DFT results

Crystal	Space group	System	Method	Remark	Result	experimental value
Ga$_{4}$Se$_{3}$S	P6$_{3}$mc, No. 186	-	r²SCAN+D3(BJ)	-	directional harmonic mean hole mass ⟨1/m$_{h}$*⟩⁻¹ 0.357 m_e	-
C$_{4}$H$_{6}$N$_{6}$O$_{3}$	C2/c, No. 15	-	mBEEF	doubtful	directional harmonic mean hole mass ⟨1/m$_{h}$*⟩⁻¹ 5.463 m_e	-
MgAlInHfO6	R3	-	DFT-r2SCAN	doubtful	directional harmonic mean hole mass ⟨1/m$_{h}$*⟩⁻¹ 3.045 m_e	-
perovskite YCrO$_{3}$	-	+1.6% [100] uniaxial strain, lateral dimensions fixed	vdW-DF	not the ground state	directional harmonic mean hole mass ⟨1/m$_{h}$*⟩⁻¹ 2.551 m_e; largest on-site spin moment 2.751 μB	YCrO3 (Pnma): ordered moment 2.45 μB (for Cr, at 12 K, by neutron diffraction, on a powder)
SiCl$_{2}$F$_{3}$Br	Cmce, No. 64	at a pressure of 0.5 GPa	r²SCAN+D3(BJ)	-	directional harmonic mean hole mass ⟨1/m$_{h}$*⟩⁻¹ 2.543 m_e	-
CuBSSe	Cc, No. 9	at a pressure of 4 GPa	DFT-r2SCAN	-	directional harmonic mean hole mass ⟨1/m$_{h}$*⟩⁻¹ 0.384 m_e	-
ZrSnPt$_{2}$Se$_{8}$	P1, No. 1	-	r²SCAN+rVV10	-	directional harmonic mean hole mass ⟨1/m$_{h}$*⟩⁻¹ 0.819 m_e; energy relative to the P2/m ordering -16.93 meV/atom	-
Ta$_{2}$SnO$_{6}$	C2/m, No. 12	(001) plane strained biaxially by -2.4%, remaining dimensions unchanged	DFT-PBEsol	-	directional harmonic mean hole mass ⟨1/m$_{h}$*⟩⁻¹ 1.564 m_e; E$_{strain}$ 16.38 meV/atom; half-trace of the in-plane stress tensor (compression negative) -7.448 GPa	-
C$_{2}$I$_{4}$O$_{2}$Pt$_{2}$	C2/c, No. 15	at a pressure of 4 GPa	rev-vdW-DF2	-	directional harmonic mean hole mass ⟨1/m$_{h}$*⟩⁻¹ 1.457 m_e	-
monoclinic SnPb3TeSSe2	C2/m, no. 12	-	DFT-r2SCAN	doubtful	directional harmonic mean hole mass ⟨1/m$_{h}$*⟩⁻¹ 0.160 m_e	-
Sr$_{2}$TaNO$_{3}$	Immm, No. 71	at a pressure of 4 GPa	DFT-r2SCAN	doubtful	directional harmonic mean hole mass ⟨1/m$_{h}$*⟩⁻¹ 0.355 m_e	-
AlSiO3	P-31m	+1% biaxial strain in the (0001) plane	vdW-DF2	-	directional harmonic mean hole mass ⟨1/m$_{h}$*⟩⁻¹ 0.946 m_e; E$_{strain}$ 2.661 meV/atom; half-trace of the in-plane stress tensor (compression negative) 3.514 GPa	-